Computed values

Within PET-OMAD-S (machine-learned potential), Li6Cl2I3Br (P1) is found to have an isotropic aggregate V_S of 1.386 km/s and a Debye temperature from elastic constants of 156.5 K. Measurements on unstrained Mn2FeGa (tetragonal Heusler (D0_22-type), I4/mmm) find a saturation moment per atom of 0.1775 μB (5 K, magnetometry). cubic Mn2FeGa ((001) biaxial strain, ε = -3%) was studied in revTPSS, where its magnetization M equals 1.52 μB per atom.